Computed values

r2SCAN meta-GGA predicts that orthorhombic Hf₅ZrZn₂O₂ [Amm2] (at 16 GPa) has a lattice constant a of 8.518 Å, a cell length b of 3.280 Å, a unit-cell parameter c of 10.71 Å, a D_calc of 12.72 g cm⁻³, an average nearest-neighbor distance ⟨d_NN⟩ of 2.298 Å and a shortest Zr–neighbor distance in the first coordination shell of 2.224 Å.
r2SCAN meta-GGA gives tetragonal Sc₅Pt₄Li [P4/mmm] (-2.4% biaxial strain in the (001) plane) a mean atomic volume of 18 A^3/atom.
HSE06 hybrid DFT gives Au2HfSe3 [C2/m] a D_calc of 9.266 g cm⁻³, an average nearest-neighbor distance ⟨d_NN⟩ of 2.534 Å, a lattice constant a of 19.40 Å, a cell length b of 3.973 Å, a unit-cell parameter c of 7.545 Å and a lattice angle β of the conventional cell of 94.16 deg.
rSCAN gives Mg2B3 [C2/m] (on the lattice of Mg2C3) (remark: doubtful: a control may not isolate what it is meant to, or may not be quite as described) an electronic DOS in a window of about ±0.2 eV centered on the Fermi energy of 0.205 states/eV per atom.
r2SCAN meta-GGA predicts that a nanosheet of GaB₃N₂P₂ (-1% uniaxial strain in its plane, at right angles to a shortest lattice vector) has a VBM depth below vacuum of 5.3 eV.
DFT (PBEsol) predicts that trigonal Zr₃CrAl₂C₂ [P3m1] has a mean atomic volume of 15 A^3/atom.
MACE-MPA-0 (machine-learned potential) predicts that hexagonal IrZn₂Ge [P6₃/mmc] has a formation energy of -0.2 eV atom⁻¹.
r²SCAN+D3(BJ) predicts that triclinic C₄₀H₄₂ [P-1] (at 1 GPa) has an electron band mass of 2.70 m₀.
TASK predicts that tetragonal HfTiRuNi [P4mm] has an electronic DOS in a window of about ±0.2 eV centered on the Fermi energy of 0.703 states/eV per atom and an average band velocity magnitude at E_F of 3.735 10⁵ m/s.
r²SCAN+rVV10 predicts that monoclinic In₅GaSe₆ [Cm] (remark: doubtful: it includes the strain energy of another functional's geometry) has a formation energy of -0.6 eV atom⁻¹.
r2SCAN meta-GGA gives Tl2Ag2SeS [Pmma] a D_calc of 8.168 g cm⁻³ and an average nearest-neighbor distance ⟨d_NN⟩ of 2.876 Å.
r2SCAN meta-GGA gives monoclinic BaAs₂O₆ [C2/c] (+0.75% uniaxial strain along [001]) a strain energy of 0.277 meV/atom and a uniaxial stress (tension positive) of 1.001 GPa.
MACE-MPA-0+D3(BJ) (machine-learned potential) gives trigonal ZrMo₂O₈ [P-3m1] a mean atomic volume of 17 A^3/atom. In the lab, ZrMo2O8 (C2/c) shows a volume of 13.00 Å³/atom (diffraction).
HSE06 hybrid DFT gives hexagonal NaCaLuH₆ [P-6] (+1.6% biaxial strain in the (11-20) plane, other dimensions held) a computed bandgap of 4.2 eV.
revTPSS predicts that monoclinic PbBi₂Te₂Se₂ [P2/m] (-1.5% uniaxial strain along [100]) has an electron band mass of 0.25 m₀.
r2SCAN meta-GGA predicts that orthorhombic Ag₂SnTe₃ [Cmc2₁] has a mean atomic volume of 34 A^3/atom.
r2SCAN meta-GGA gives PdCrS4 [P2/m] a magnetic moment of 0.4 Bohr magnetons per atom.
OFR2 gives orthorhombic Co₂PtNiSi₄ [Amm2] a magnetic moment of 0.1 Bohr magnetons per atom.
PET-OMAD-S (machine-learned potential) predicts that PbFCl-type CaFCl (-1.2% biaxial strain in the (001) plane) has a lowest zone-center optical phonon frequency (negative if imaginary) of 145.4 cm⁻¹.
AM05 predicts that monoclinic Mg₂AgGaTe₃Se [Cc] has an electron band mass of 0.11 m₀.
PET-OMat-S (machine-learned potential) gives triclinic Cr₂MoNb₂N₅ [P1] a bulk elastic modulus of 229 GPa.
r2SCAN meta-GGA gives orthorhombic NiPd₄In [Cmmm] (at 6 GPa) an electronic DOS in a window of about ±0.2 eV centered on the Fermi energy of 0.653 states/eV per atom, a spin polarization P close to the Fermi level of -46.60 % and a largest atomic spin magnetic moment of 0.814 μ_B.
LDA (VWN) gives cubic WNi₇ [Fm-3m] (remark: doubtful) a largest atomic spin magnetic moment of 0.000 μ_B.
r2SCAN meta-GGA predicts that orthorhombic Rh₃Zn [Imm2] has a maximum first-shell Zn–neighbour separation r_max of 2.725 Å.